Computed values

Q: What does DFT-r2SCAN give for Tl₂Sr₂CuO₆ (I4/mmm, tetragonal)?
A: The magnetic moment is 0.00 μB/atom.

Task: estimate the DFT-r2SCAN result for Ti₂NbH₂ (I4/mmm, tetragonal).
Answer: calculated band gap 0.00 eV

Q: What does DFT-HSE06 give for LiTl₂YCl₆ (R-3, rhombohedral)?
A: The calculated band gap is 5.25 eV.

Q: What does DFT-r2SCAN give for Tl5Se3 (R-3m)?
A: The volume is 31.0 Å³/atom.

Q: What does DFT-HSE06 give for K₂HgSnTe₄ (I-42m, tetragonal)?
A: The calculated least direct gap is 1.58 eV, the density is 5.31 g/cm³ and the energy above competing phases is -8 meV/atom.

Q: What does DFT-r2SCAN give for Na4Bi2Te (I4/mmm)?
A: The transmittance of daylight through a film 10 nm thick is 90 %.

Q: What does DFT-r2SCAN give for CsAgF3 (I4/mcm)?
A: The volume is 17.9 Å³/atom.
Experimentally, it has a volume of 17.94 Å³/atom (diffraction).

Q: What does r2SCAN+rVV10 give for HfTiCl₄ (Pmmn, orthorhombic)?
A: The magnetic moment is 0.00 μB/atom.

Q: What does r2SCAN+rVV10 give for BaY₂Si₂O₇F₂ (P-1, triclinic)?
A: The formation energy is -3.72 eV/atom.

Q: What does r2SCAN+rVV10 give for KICl (I4/mmm, tetragonal)?
A: The density is 3.10 g/cm³ and the cohesive energy is 2.72 eV/atom.

Task: estimate the r2SCAN+rVV10 result for CaBeSi2 (Cmcm).
Answer: magnetic moment 0.00 μB/atom

Task: estimate the DFT-r2SCAN result for Th3Bi4 (I-43d).
Answer: magnetic moment 0.00 μB/atom

Task: estimate the r2SCAN, of the electrons alone, at long wavelengths result for CsBiS₂ (R-3m, rhombohedral).
Answer: birefringence 0.591 and refractive index 2.647

Task: estimate the DFT-r2SCAN result for chalcopyrite CuBSe₂.
Answer: density 5.71 g/cm³, energy above competing phases 42 meV/atom and cohesive energy 3.97 eV/atom

Task: estimate the Boltzmann equation in r2SCAN, with Sr's mass set to 137.3 result for strontium thioaluminate (SrAl₂S₄) (I422, tetragonal) (temperature: 300, mass of: Sr, mass: 137.3).
Answer: mean lattice thermal conductivity at 300 K by the Boltzmann equation in r2SCAN, with one element's mass changed 3.64 W/(m K), lattice thermal conductivity in its best direction at 300 K by the Boltzmann equation in r2SCAN, with one element's mass changed 7.56 W/(m K), lattice thermal conductivity in its worst direction at 300 K by the Boltzmann equation in r2SCAN, with one element's mass changed 1.68 W/(m K), ratio of the best direction's lattice thermal conductivity to the worst's at 300 K by the Boltzmann equation in r2SCAN, with one element's mass changed 4.51, mean lattice thermal conductivity with one isotope of each element at 300 K by the Boltzmann equation in r2SCAN, with one element's mass changed 3.67 W/(m K) and mean width of the phonons, as a share of their frequency, at 300 K by the Boltzmann equation in r2SCAN, with one element's mass changed 2.0 %

Q: What does r2SCAN+rVV10 give for rock-salt lead monoselenide?
A: The mean mass of the heavier carrier is 0.17 mₑ.

Task: estimate the DFT-r2SCAN result for Tl₂CdBr₈ (P-3, trigonal).
Answer: density-of-states mass of the electrons 0.31 mₑ, electron mass in the lightest direction 0.32 mₑ, electron mass in the heaviest direction 0.33 mₑ, electrons' distance to the next band at their edge 0.72 eV, density-of-states mass of the holes 12.71 mₑ and hole mass in the lightest direction 8.35 mₑ

Task: estimate the DFT-r2SCAN result for Al₄As₂O₉ (Pbam, orthorhombic).
Answer: formation energy -2.64 eV/atom

Task: estimate the r2SCAN, of the electrons alone, at long wavelengths result for CsZnInF6 (Imma).
Answer: refractive index 1.482 and birefringence 0.012

Q: What does DFT-r2SCAN give for LaPd3B (Pm-3m)?
A: The calculated band gap is 0.00 eV.

Q: What does r2SCAN+rVV10 give for Rb₂Te₉ (C2, monoclinic)?
A: The magnetic moment is 0.00 μB/atom.

Task: estimate the DFT-r2SCAN result for HoThSbO₂ (P4/nmm, tetragonal) (remark: 4f levels left out).
Answer: calculated least direct gap 0.51 eV

Q: What does DFT-r2SCAN give for LiPb₃ (Pm-3m, cubic)?
A: The logarithmic mean energy of the phonons that couple in r2SCAN is 6.0 meV, the London penetration depth without defects in r2SCAN is 39 nm, the coherence length without defects in r2SCAN is 85 nm, the spread of the superconducting gap over the Fermi surface in r2SCAN is 26 % and the product of λ and the phonons' mean square energy in r2SCAN is 86 meV².

Q: What does r2SCAN, from the optical spectrum give for CaMgAg (P-62m, hexagonal)?
A: The plasma energy of the free electrons is 4.77 eV.